First-principles data

Q: What does DFT (r2SCAN) give for Hf2CSb (space group R-3m)?
A: The lattice parameter along the a axis is 3.436 Å, the length of lattice vector c is 20.65 Å, the density ρ is 11.58 g/cm3, the avg. NN distance rNN is 2.481 Å and the minimum distance between any two atoms is 2.302 Å.

Task: estimate the DFT (r2SCAN) result for I substituting for Te (site 2 of 3) in monoclinic Mg₂Cd₂SeTe₃ (space group #5) (1/12 substitution).
Answer: lattice parameter along the a axis 9.107 Å, unit-cell parameter b 12.84 Å, length of lattice vector c 9.078 Å, mean dopant-site bond length (CN = 4) 3.036 Å and change in average atomic volume 1.613 %

Task: estimate the DFT (r2SCAN) result for orthorhombic LaPdZn₂Si (space group #44).
Answer: lattice parameter along the a axis 4.265 Å, unit-cell parameter b 4.336 Å, length of lattice vector c 10.17 Å, density ρ 7.133 g/cm3, avg. NN distance rNN 2.615 Å and minimum distance between any two atoms 2.450 Å

Q: What does DFT (r2SCAN) give for Ru substituting for Co (site 2 of 7) in trigonal FeCo₇Ni₂ (space group #156) (x_Ru = 3.57%)?
A: The lattice parameter along the a axis is 2.486 Å, the length of lattice vector c is 20.32 Å, the mean dopant-site bond length (CN = 12) is 2.507 Å and the change in average atomic volume is 1.003 %.

Task: estimate the DFT (r2SCAN) result for tetragonal ZrCo₄Ge₆ (space group #121).
Answer: lattice parameter along the a axis 6.158 Å, length of lattice vector c 8.518 Å, density ρ 7.841 g/cm3, avg. NN distance rNN 2.342 Å and minimum distance between any two atoms 2.283 Å

Task: estimate the DFT (PBEsol) result for Heusler Co2MnGa (space group Fm-3m).
Answer: lattice parameter along the a axis 5.656 Å, density ρ 8.905 g/cm3, avg. NN distance rNN 2.449 Å and minimum distance between any two atoms 2.449 Å
Experimentally, Co2MnGa (Fm-3m) has a = 5.767 Å.

Task: estimate the DFT (r2SCAN) result for Te substituting for P (4-fold site) in orthorhombic LaRh₂P₂ (space group #69) (1/12 substitution).
Answer: lattice parameter along the a axis 5.992 Å, unit-cell parameter b 5.993 Å, length of lattice vector c 19.42 Å, mean dopant-site bond length (CN = 4) 2.514 Å and change in average atomic volume 2.589 %

Task: estimate the DFT (r2SCAN) result for BaFe2Si2 (space group I4/mmm).
Answer: lattice parameter along the a axis 4.070 Å, length of lattice vector c 11.53 Å, density ρ 5.309 g/cm3, avg. NN distance rNN 2.481 Å and minimum distance between any two atoms 2.228 Å

Q: What does DFT (r2SCAN) give for tetragonal La₈Pt₄Pd₁₂Al₁₅Ni (space group #119)?
A: The lattice parameter along the a axis is 8.743 Å and the length of lattice vector c is 20.45 Å.

Task: estimate the DFT (r2SCAN) result for Au substituting for Cu in stannite-type Cu₂CdGeTe₄ (x_Au = 25%).
Answer: lattice parameter along the a axis 6.235 Å, length of lattice vector c 12.09 Å, mean dopant-site bond length (CN = 4) 2.714 Å and change in average atomic volume 2.529 %

Task: estimate the DFT (r2SCAN) result for Cd substituting for Ga (site 4 of 5) in monoclinic Ga₅AlNP₅ (space group #6) (1/10 substitution).
Answer: lattice parameter along the a axis 5.320 Å, unit-cell parameter b 3.716 Å, length of lattice vector c 11.47 Å, mean dopant-site bond length (CN = 4) 2.516 Å and change in average atomic volume 1.493 %

Task: estimate the DFT (r2SCAN) result for tetragonal BaMg₂AuSi (space group #107).
Answer: lattice parameter along the a axis 4.575 Å and length of lattice vector c 11.71 Å

Task: estimate the r²SCAN+rVV10 result for Pb5SnS5Te (space group Cm).
Answer: lattice parameter along the a axis 14.66 Å, unit-cell parameter b 4.155 Å and length of lattice vector c 12.73 Å

Task: estimate the DFT (r2SCAN) result for N substituting for O (site 4 of 4) in orthorhombic Sn₃GeO₈ (space group #47) (1/16 substitution).
Answer: lattice parameter along the a axis 3.142 Å, unit-cell parameter b 6.609 Å, length of lattice vector c 6.699 Å, mean dopant-site bond length (CN = 3) 2.070 Å and change in average atomic volume 1.039 %

Task: estimate the DFT (r2SCAN) result for Mo substituting for Sr (12-fold site) in n = 2 Ruddlesden–Popper Sr₃Ti₂O₇ (1/12 substitution).
Answer: lattice parameter along the a axis 3.883 Å, length of lattice vector c 20.40 Å, mean dopant-site bond length (CN = 12) 2.722 Å and change in average atomic volume -0.684 %

Task: estimate the DFT (r2SCAN) result for orthorhombic VW₅Mo₆ (space group #71).
Answer: lattice parameter along the a axis 4.445 Å, unit-cell parameter b 6.289 Å and length of lattice vector c 13.36 Å

Q: What does DFT (r2SCAN) give for Ba2LaAg5S6 (space group C2/m)?
A: The lattice parameter along the a axis is 14.02 Å, the unit-cell parameter b is 4.263 Å and the length of lattice vector c is 11.25 Å.
In the lab, Ba2LaAg5S6 (C2/m) shows a = 13.909, b = 4.229, c = 11.213 Å (single crystal, 115 K, single-crystal X-ray diffraction, on the paper's own axes).

Q: What does DFT (r2SCAN) give for Ba4ZnAl (space group P4/mmm)?
A: The lattice parameter along the a axis is 4.180 Å and the length of lattice vector c is 15.45 Å.

Q: What does DFT (r2SCAN) give for P substituting for Ge in monoclinic Sr₄GeTeI₂ (space group #10) (1/4 substitution)?
A: The lattice parameter along the a axis is 8.255 Å, the unit-cell parameter b is 4.701 Å, the length of lattice vector c is 8.301 Å, the mean dopant-site bond length (CN = 6) is 3.066 Å and the change in average atomic volume is -2.245 %.

Q: What does DFT (r2SCAN) give for Si substituting for Ge (site 3 of 5) in trigonal SnGe₁₁ (space group #157) (1/66 substitution)?
A: The lattice parameter along the a axis is 7.017 Å, the length of lattice vector c is 6.677 Å, the mean dopant-site bond length (CN = 4) is 2.477 Å and the change in average atomic volume is -0.189 %.

Task: estimate the hybrid DFT (HSE06) result for Te substituting for I (site 1 of 2) in rhombohedral NaTl₂BiI₆ (space group #146) (1/18 substitution).
Answer: lattice parameter along the a axis 8.458 Å, length of lattice vector c 21.65 Å, mean dopant-site bond length (CN = 4) 3.236 Å and change in average atomic volume -0.699 %

Q: What does DFT (r2SCAN) give for Au substituting for Pd in trigonal Y₃IrPd₂Al₃ (space group #157) (1/6 substitution)?
A: The lattice parameter along the a axis is 7.042 Å, the length of lattice vector c is 4.151 Å, the mean dopant-site bond length (CN = 9) is 2.935 Å and the change in average atomic volume is 0.609 %.

Task: estimate the r²SCAN+rVV10 result for Co substituting for Ti in 1T-TiSe₂ (1/9 substitution).
Answer: lattice parameter along the a axis 3.515 Å, length of lattice vector c 6.067 Å, mean dopant-site bond length (CN = 6) 2.441 Å and change in average atomic volume -1.801 %

Q: What does DFT (r2SCAN) give for Sn substituting for Al in Ga2AlSb3 (space group P31m) (1 in 6)?
A: The lattice parameter along the a axis is 7.564 Å, the length of lattice vector c is 7.163 Å, the mean dopant-site bond length (CN = 4) is 2.846 Å and the change in average atomic volume is 1.845 %.